DFT results

Compound, Symmetry, Case, measured, Theory, Remark, Result
Y2ZnSn, P21/m, "(010) surface, 8.4 Å film", -, r²SCAN+rVV10, -, work function 3.3 eV
zirconium(IV) sulfide, -, "substitutional vanadium on the zirconium site in a sheet, V doping level: 11.1%", -, PBEsol, -, theoretical electronic gap between occupied and empty levels 0.000 eV
TaNb2W8, C2/m, "(001) surface, 6.9 Å film", -, PBEsol, -, work function 3.9 eV
FeNb₅, "P4/mmm, no. 123", -, -, LDA, -, electronic density of states near the Fermi level (within about 0.4 eV) 1.051 states/eV per atom; near-EF spin polarization 3.72 %; largest local magnetic moment (spin contribution) 0.753 μ_B
Y6Rh5Pd, Cmmm, "(010) surface, 7.2 Å film", -, HISS, doubtful: it includes the strain energy of another functional's geometry, surface energy γ 1.4 J/m2
Zn₄Au₃Ba₂Ge, "P-4m2, no. 115", -, -, LDA, -, electronic density of states near the Fermi level (within about 0.4 eV) 0.476 states/eV per atom
GaCu₃Ca₂, "P6₃/mmc, no. 194", "neutral calcium antisite on the gallium site (Ca(Ga)), 36-atom supercell, elemental reference states", -, MACE-MPA-0 (machine-learned potential), -, E_form 2.2 eV
(110)-oriented AlRu₂W surface, "Fm-3m, no. 225", film 6.4 angstroms in thickness, -, vdW-DF-cx, -, electronic density of states near the Fermi level (within about 0.2 eV) 0.600 states/eV per atom
Al₈GaInN₄P₆, "Cm, no. 8", -, -, r2SCAN, -, ΔH_mix relative to InAl₄N₂P₃ (R3m) and GaAl₄N₂P₃ (R3m) -4.787 meV/atom
KMnVF6, P312, "(11-20) surface, 8.2 Å film", -, HISS, -, largest local magnetic moment (spin contribution) 4.464 μ_B
TiZrSe₄, "P2/m, no. 10", "substitutional rhodium on the titanium site (Rh(Ti)), Rh doping level: 25%", -, r²SCAN+D3(BJ), -, electronic density of states near the Fermi level (within about 0.4 eV) 0.252 states/eV per atom
Ca2AuGe2, C2/m, "(010) surface, 4.4 Å film", -, PET-MAD-S 1.6 (machine-learned potential), -, surface energy γ 1.0 J/m2
HfWZn4, F-43m, "neutral W-on-Hf antisite, 24-atom cell, from the pure elements", -, AM05, doubtful: it includes the strain energy of another functional's geometry, E_form 1.3 eV
Sn₂La₆Te₃S, "P-1, no. 2", "substitutional potassium on the lanthanum site (K(La)) (next to 2 S, 1 Sn and 3 Te), substitution level 1/18", -, BEEF-vdW, doubtful: it includes the strain energy of another functional's geometry, energy of substitution 0.9 eV
(100)-oriented Bi₂Sc₂Sr₂S surface, "I4/mmm, no. 139", film 12.2 angstroms in thickness, -, LDA, doubtful: it includes the strain energy of another functional's geometry, surface energy γ 0.8 J/m2
alpha-soda ash, -, -, "Na2CO3 (C2/m): volume = 11.39 Å³/atom (110 K, diffraction)", SevenNet-l3i5+D3(BJ) (machine-learned potential), -, cell volume per atom 12 A^3/atom
CdBa₂Se₂F₂, "P-4m2, no. 115", "neutral selenium-site vacancy (V(Se)), periodic cell with 28 atoms", -, r2SCAN, -, largest displacement of a host atom 0.513 Å
TiInTl₂Cl₆, "R-3, no. 148", -, -, PBEsol, -, electronic density of states near the Fermi level (within about 0.4 eV) 0.409 states/eV per atom; near-EF spin polarization 96.00 %; largest local magnetic moment (spin contribution) 0.824 μ_B
Mo₃W₄, "C2/m, no. 12", "neutral tungsten-site vacancy (V(W)) (site 1 of 2), periodic cell with 28 atoms", -, TM, -, electronic density of states near the Fermi level (within about 0.4 eV) 0.567 states/eV per atom
(110)-oriented quaternary Heusler SnCoRhMn surface, "F-43m, no. 216", film 8.6 angstroms in thickness, -, PBEsol, -, surface energy γ 1.8 J/m2
L11 CuPt, "R-3m, no. 166", "substitutional silver on the platinum site (Ag(Pt)), substitution level 1/16", -, MACE-MPA-0 (machine-learned potential), -, energy of substitution 0.8 eV
AgAuCa₂, "Fm-3m, no. 225", -, -, PBEsol, -, electronic density of states near the Fermi level (within about 0.4 eV) 0.612 states/eV per atom
(010)-oriented Cu₄Ru₂La₃ surface, "C2/m, no. 12", film 8.4 angstroms in thickness, -, vdW-DF3-opt2, doubtful: it includes the strain energy of another functional's geometry, surface energy γ 1.3 J/m2
CdSbSe₂I, "C2/m, no. 12", -, -, rVV10+SOC, -, electron effective mass m* 0.26 m_e